gamma-Ni2SiO4, substitutional Sb impurity at the Ni site (Sb_Ni), on 1 of 8 sublattice sites by PBE → substitution energy 1.43 eV
Na3CuO2 (No. 72), neutral Cu-site vacancy (V_Cu), calculated in a cell of 24 atoms by PBE+U → net spin moment of the cell 1 μB, largest spin moment on one atom 0.237 μB
ordered PdSi0.25Ge0.75 (No. 107) by LDA → density of states within about 0.4 eV of the Fermi level 0.260 states/eV per atom
ordered Ba0.75Sr0.25O (No. 221) by PBE → lattice constant a 5.509 Å
CrSb2 (Pnnm) by LDA (remark: not the ground state) → density of states within about 0.4 eV of the Fermi level 0.464 states/eV per atom, spin polarisation near the Fermi level -6.08 %, largest spin moment on one atom 3.321 μB; vs measured: ordered moment 1.9 μB (orthorhombic marcasite, for Cr, neutron diffraction)
tetragonal YOCl (100) surface (No. 129), 5.9 Å thin film by LDA (remark: doubtful: it includes the strain energy of another functional's geometry) → surface energy 1.31 J/m2
Pb4HfZr3O12 (I4mm) by PBE → hole mass (harmonic mean over directions) 0.542 m_e
2H-NbS2, 2D sheet, 1 monolayer by PBE+SOC → work function 6.06 eV
SnGeSi2O8 (No. 6) by rigid-ion Morse (force field) → volume 9.5 Å³/atom
CoNiCu2 (110) surface (No. 47), 6.1 Å thin film by EAM (force field) → surface energy 1.66 J/m2
Al5GaN6 (No. 157) by r2SCAN → calculated band gap 4.40 eV
MnP-type ZrTe (100) surface, 11.1 Å thin film by rVV10 → surface energy 1.40 J/m2